First-principles data

At the MACE-MPA-0 (machine-learned potential) level, cubic LaCu<sub>3</sub>O<sub>4</sub> [Pm-3n] (at p = 8 GPa) shows a volume of 12 Å³/atom. According to PET-OMAD-S (machine-learned potential), PdInCl6 [P-1] has a volume of 23 Å³/atom. At the GGA-PBEsol level, orthorhombic Cs<sub>2</sub>ZnSi [Cmcm] ((001)-plane biaxial strain: -3%) shows a volume of 35 Å³/atom. According to MACE-MPA-0 (machine-learned potential), rhombohedral Ca<sub>2</sub>Co<sub>3</sub>Ag [R-3m] has a volume of 17 Å³/atom. According to vdW-DF-C09, orthorhombic PdPtSi<sub>2</sub> [Pmc2<sub>1</sub>] has a volume of 15 Å³/atom. According to PET-OMat-S (machine-learned potential), rhombohedral palladium trifluoride (PdF<sub>3</sub>) [R-3c] ((10-10)-plane biaxial strain: +3.6%) has a volume of 14 Å³/atom. Experimentally, unstrained PdF3 (R-3c) has a volume of 12.78 Å³/atom (diffraction). At the GGA-PBEsol level, monoclinic KAgO<sub>2</sub> [C2/c] shows a volume of 19 Å³/atom. At the r²SCAN level, rhombohedral ordered Mg<sub>0.5</sub>Zn<sub>0.5</sub>ZrPt<sub>2</sub> [R3m] (R3m ordered phase, 50% dissimilar pairs) shows a volume of 17 Å³/atom. According to rVV10, triclinic ordered SnPtS<sub>3</sub>Te<sub>0.5</sub>Se<sub>0.5</sub> [P1] has a volume of 23 Å³/atom. According to GGA-PBEsol, rhombohedral Sr<sub>4</sub>HgPb<sub>2</sub> [R-3m] has a volume of 36 Å³/atom. At the GGA-PBEsol level, orthorhombic TiWMoCo [Imm2] shows a volume of 14 Å³/atom. According to vdW-DF3-opt2, tetragonal Ag<sub>6</sub>ZnGa [P4/mmm] has a volume of 17 Å³/atom.